Simulation summary

| crystal | space group | system | method | remark | result | expt. |
|---|---|---|---|---|---|---|
| NiAl2 | Fm-3m | - | GGA-PBEsol | - | formation enthalpy -0.43 eV/atom | - |
| DyNbS4 | I-4m2 | - | GGA-PBE | - | density of electronic states g(E) within roughly 0.2 eV on either side of the Fermi level 2.184 states/eV per atom; spin polarization P close to the Fermi level -96.79 %; largest local magnetic moment (spin contribution) 4.861 Bohr magnetons | - |
| Bi2InN3 | P-3m1 | - | r²SCAN | doubtful | G_Hill 60.67 GPa; polycrystalline Young's modulus (Hill) 160.1 GPa; elastic stiffness c11 229.5 GPa; elastic stiffness c12 111.2 GPa; elastic stiffness c13 98.88 GPa; elastic stiffness c33 254.1 GPa | - |
| bismuth oxyselenide | I4/mmm | at 4.5 GPa | DFT-LDA | - | calculated lowest direct bandgap 1.437 eV | - |
| rutile titanium dioxide | - | at 6 GPa | PW91 | - | directionally averaged hole effective mass (harmonic mean) 2.760 m_e | TiO2 (anatase, I41/amd) at ambient pressure: hole mass = 0.8 m_e |
| ordered AlSe0.75S0.25 | P3m1 | - | PBE+rVV10L | - | directionally averaged hole effective mass (harmonic mean) 0.452 m_e | - |
| TiSnS4 | - | sheet, on the lattice of ZrSnS4 | HSE | - | calculated band gap 1.01 eV | - |
| magnesium zirconate | Cm | biaxially strained by -2.4% in the (001) plane | CHGNet 0.3.0 (machine-learned potential) | - | volume per atom 12.2 Å3/atom | - |
| Cs2TeCl3Br3 | R3m | - | GGA-PBEsol | - | mass per unit volume 4.051 g cm⁻³; mean distance to the closest neighbouring atom 2.865 Å; unit cell dimension a 7.559 Å; cell length c 18.38 Å; average nearest-neighbor distance at the 12-coordinate Cs site 3.771 Å | - |
| ordered Sn0.25Si0.75 | P3m1 | at 1 GPa | GGA-PBEsol | - | unit cell dimension a 3.997 Å; cell length c 6.644 Å; mass per unit volume 3.666 g cm⁻³; mean distance to the closest neighbouring atom 2.408 Å; min. Sn–1NN distance 2.514 Å; longest Sn bond length in the first coordination shell 2.584 Å | - |
| B2 TiRu | Pm-3m | - | GGA-PBE | - | density of electronic states g(E) within roughly 0.2 eV on either side of the Fermi level 0.274 states/eV per atom; G_Hill 108.1 GPa; polycrystalline Young's modulus (Hill) 277.8 GPa; elastic stiffness c11 412.8 GPa; elastic stiffness c12 116.0 GPa; elastic stiffness c44 87.30 GPa | - |
| Ba3ZrTi2O9 | P4/mmm | - | HSE | - | calculated lowest direct bandgap 3.270 eV | - |
| tantalum ditelluride | R-3m | - | PBE+D3(BJ) | - | softest optical mode frequency at q = 0 (negative if unstable) 110.5 cm⁻¹ | - |
| Sr2RuTaO6 | P4/mmm | biaxially strained by -0.8% in the (001) plane | SevenNet-0 (machine-learned potential) | - | strain energy Es 1.601 meV atom⁻¹; average in-plane normal stress (+ tensile, − compressive) -2.488 GPa | - |
| ordered Ta0.5Nb0.5N | Imm2 | biaxially strained by -1% in the (100) plane | GGA-PBEsol | - | density of electronic states g(E) within roughly 0.2 eV on either side of the Fermi level 0.077 states/eV per atom; strain energy Es 5.353 meV atom⁻¹; average in-plane normal stress (+ tensile, − compressive) -7.936 GPa | - |
| InS | - | sheet, -0.8% uniaxial strain in its plane, at right angles to a shortest lattice vector | r2SCAN+D4 | - | me* 0.26 m_e | - |
| magnesium aluminate spinel | Fd-3m | - | rigid-ion Morse (force field) | - | volume per atom 9.4 Å3/atom | volume = 9.42 Å³/atom (diffraction) |
| YNbCS | R3m | at 3 GPa | r²SCAN | - | unit cell dimension a 3.435 Å; cell length c 18.33 Å; mass per unit volume 6.007 g cm⁻³; mean distance to the closest neighbouring atom 2.377 Å; min. S–1NN distance 2.601 Å; longest S bond length in the first coordination shell 2.803 Å | - |
| Mg4As2O9 | P-3 | at 2 GPa | HSE03 | - | calculated band gap 2.81 eV | - |
| In3Al2BN6 | P31m | - | PBE0@PBE | - | calculated lowest direct bandgap 2.484 eV | - |
| hexagonal FeGe | P6/mmm | +3.6% shear strain between [0001] and [1-100] | RPBE | - | calculated band gap 0.00 eV | unstrained FeGe (hexagonal kagome (CoSn type), P6/mmm): band gap = 0 eV (metallic, no gap) |
| lanthanum scandate | P3m1 | - | r²SCAN | - | volume per atom 13.8 Å3/atom | LaScO3 (Pnma): volume = 13.31 Å³/atom (diffraction) |
| cupric oxide | P63/mmc | - | PBE+D3(BJ) | - | volume per atom 12.6 Å3/atom | CuO (C2/c): volume = 10.13 Å³/atom (diffraction) |
| InB2N2Sb | P3m1 | at 6 GPa | DFT-LDA | - | density of electronic states g(E) within roughly 0.2 eV on either side of the Fermi level 0.126 states/eV per atom | - |